DFT results

GGA-PBE gives Be2Ba2O3Te (R32, no. 155) a mass per unit volume of 4.51 g/cm^3, a formation energy with respect to competing phases of -14 meV/atom and a cohesive energy (E_coh) of 5.37 eV atom⁻¹. r²SCAN gives CmW4C4 (I4/m, no. 87) a formation energy per atom of -0.1 eV atom⁻¹. HSE gives LiIO3 (P63, no. 173) a calculated smallest valence-to-conduction band separation at the same k-point of 5.22 eV and a calculated E_gap with SO coupling of 5.04 eV. In the lab, LiIO3 (P63) shows a band gap of 4.0 eV (room-temperature experimental gap). r²SCAN gives Mn2BeBa3O6 (C2, no. 5) an average volume per atom of 16 Å3/atom. r²SCAN gives AuNiGd2 (Amm2, no. 38) a formation energy per atom of -0.6 eV atom⁻¹. HSEsol gives Bi2Ba3Si3O12 (P21/m, no. 11) a calculated smallest valence-to-conduction band separation at the same k-point of 4.37 eV, a calculated E_gap with SO coupling of 4.12 eV, a mass per unit volume of 5.95 g/cm^3 and a formation energy with respect to competing phases of 34 meV/atom. r²SCAN gives ZrV2Sn (Fm-3m) a magnetic moment per atom of 0.0 μB/atom. r2SCAN+rVV10 predicts that AgLiF4 (P21/c, no. 14) has a mass per unit volume of 4.39 g/cm^3, a formation energy with respect to competing phases of 11 meV/atom and a cohesive energy (E_coh) of 3.29 eV atom⁻¹. r²SCAN gives ReWB (C2/m, no. 12) an average volume per atom of 12 Å3/atom. r2SCAN+rVV10 predicts that UPS (P4/nmm, no. 129) has a mass per unit volume of 8.46 g/cm^3, a formation energy with respect to competing phases of -88 meV/atom, a cohesive energy (E_coh) of 5.68 eV atom⁻¹ and a D(E_F) of 0.48 per eV per atom. r²SCAN predicts that CuNa2Cl4 (C2/m, no. 12) has a formation energy per atom of -1.5 eV atom⁻¹. GGA-PBE predicts that KBH4 (P63mc, no. 186) has a mass per unit volume of 1.05 g/cm^3, a formation energy with respect to competing phases of 8 meV/atom and a cohesive energy (E_coh) of 3.09 eV atom⁻¹. Experiment gives KBH4 (Fm-3m) a density of 1.178 g/cm³.